First-principles data

rev-vdW-DF2 gives In3Al2AsSb4 (Imm2, orthorhombic) a theoretical electronic band gap of 0.00 eV.

TASK gives Cs2Rb2AgAuP2 (C2, monoclinic) (under +2.4% shear between [010] and [100]) a theoretical electronic band gap of 1.85 eV.

mTASK gives BaSiP2O8 (C2/m, monoclinic) ((001)-plane biaxial strain: -1.6%) a theoretical electronic band gap of 9.01 eV.

r2SCAN-L gives Bi5As4S (Immm) a theoretical electronic band gap of 0.00 eV.

AK13 predicts that PNO2F6 (C2/m) (-2% biaxial strain in the (001) plane) has a theoretical electronic band gap of 3.33 eV.

Experimentally, unstrained W2B (I4/mcm) has a band gap of 0 eV (a metal, no gap). optB88-vdW predicts that ditungsten boride (I4/mcm, tetragonal) (under +5.4% shear between [001] and [100]) has a theoretical electronic band gap of 0.00 eV.

LDA predicts that PbZn2O3 (Immm) (on the lattice of BaZn2O3) has a theoretical electronic band gap of 1.49 eV.

HSE06+D3(BJ) predicts that W2ReS6 (P-6m2) has a theoretical electronic band gap of 0.00 eV.

Measurements on unstrained Fe3Al (Fm-3m) find a band gap of 0 eV (metallic, no gap). HSEsol predicts that triiron aluminide (Fm-3m, cubic) (-0.75% [110] uniaxial strain) has a theoretical electronic band gap of 0.00 eV.

PBEsol gives the Mn-Al compound Mn3Al (P63/mmc, hexagonal) (fixed Mn3Ga cell) a theoretical electronic band gap of 0.00 eV.

HSE06+D3 gives C6H3I2NSe3 (P-1, triclinic) (+3% [010] uniaxial strain) a theoretical electronic band gap of 1.01 eV.

PBEsol gives GeSn6C (R3m, rhombohedral) a theoretical electronic band gap of 0.00 eV.

HSE06+D3(BJ) gives ruthenium bismuth bromide (RuBi4Br2) (I4/m, tetragonal) ((110)-plane biaxial strain: +3%) (remark: doubtful: the cells may differ in a second way, such as a distortion that only some of them made, so their differences needn't come from the stated change) a theoretical electronic band gap of 1.15 eV.

r2SCAN+SOC predicts that lead polonide (F-43m, cubic) has a theoretical electronic band gap of 0.00 eV.

SCAN+rVV10 gives Zr2N2Te (Immm, orthorhombic) a theoretical electronic band gap of 0.68 eV.

B1WC predicts that aluminum indium antimonide (AlIn5Sb6) (P31m, trigonal) has a theoretical electronic band gap of 0.64 eV.

PBE0 gives carbon diselenide (Pbcn, orthorhombic) (at p = 4 GPa) a theoretical electronic band gap of 2.45 eV.

PBEsol predicts that the W-Ni-Al compound WNi4Al3 (I4/mmm, tetragonal) (fixed WRu4Al3 cell) has a theoretical electronic band gap of 0.00 eV.

AM05 gives Ti2Ta2N3 (I4/mmm) (on the lattice of Ti2W2N3) a theoretical electronic band gap of 0.00 eV.

Measurements on unstrained MnS2 (Pa-3) find a band gap of 2.0 eV (approximate value quoted from Zhou et al.). PBEsol+DMFT predicts that manganese disulfide (P-3m1, trigonal) ((0001)-plane biaxial strain: +2.4%) has a theoretical electronic band gap of 0.00 eV.

r²SCAN gives As2SnTeSe4 (P1) (on the lattice of Sb2SnTeSe4) a theoretical electronic band gap of 1.26 eV.

r²SCAN gives ZrSn2 (P6422) a theoretical electronic band gap of 0.00 eV.

LDA predicts that silver germanide (Ag7Ge) (Fm-3m, cubic) ((001)-plane biaxial strain: +0.5%) has a theoretical electronic band gap of 0.00 eV.

PBEsol+DMFT gives sodium manganese dioxide (P2/c, monoclinic) a theoretical electronic band gap of 2.21 eV.